CdZnIn4O8 (No. 160), biaxial ε∥ = +0.8%, (0001) plane by MACE-MPA-0 (machine-learned potential) -> volume per atom 14.0 Å³ per atom
Cs2PdH6 (Fm-3m) by DFT (r2SCAN) -> volume per atom 20.3 Å³ per atom
AgSbSe (No. 62) by DFT (r2SCAN) -> volume per atom 29.5 Å³ per atom
Sc2LuAlO6 (R-3) by DFT (r2SCAN) -> volume per atom 11.5 Å³ per atom
LaRh2B2N (No. 139) by PET-OMAD-S (machine-learned potential) -> volume per atom 12.4 Å³ per atom
La6SnSiC2 (No. 225) by vdW-DF3-opt1 -> volume per atom 27.0 Å³ per atom
rhombohedral BaTiO3 (R3m), +2% biaxial strain in the (10-10) plane by vdW-DF-C09 -> volume per atom 13.1 Å³ per atom [measured: unstrained BaTiO3 (R3m): volume 12.83 Å³/atom (diffraction)]
IrO2 (No. 136), -1% [110] uniaxial strain by DFT (r2SCAN) -> volume per atom 10.5 Å³ per atom [measured: unstrained IrO2 (P42/mnm): volume 10.68 Å³/atom (diffraction)]
CaMgS2 (No. 166) by DFT (r2SCAN) -> volume per atom 20.2 Å³ per atom
In2SbBi (I-42d) by DFT (LDA) -> volume per atom 34.8 Å³ per atom
MgVO3 (Cmcm) by PET-OMat-S (machine-learned potential) -> volume per atom 14.5 Å³ per atom [measured: MgVO3 (Cmmm): volume 13.88 Å³/atom (diffraction)]
MgCuO2 (Cmme), -3% uniaxial strain along [010] by r²SCAN+D3(BJ) -> volume per atom 9.2 Å³ per atom
Ag2ZnSiTe4 (No. 82) by hybrid DFT (HSE06) -> volume per atom 30.1 Å³ per atom
Al2Ga2NAs3 (No. 25) by optB88-vdW -> volume per atom 20.3 Å³ per atom
HfTiS2Se2 (No. 164) by rVV10 (remark: doubtful: it relaxed to a cell whose proportions differ from the given one's by over 8%) -> volume per atom 22.5 Å³ per atom
Pt2CuGa (No. 47) by MACE-MPA-0 (machine-learned potential) -> volume per atom 14.3 Å³ per atom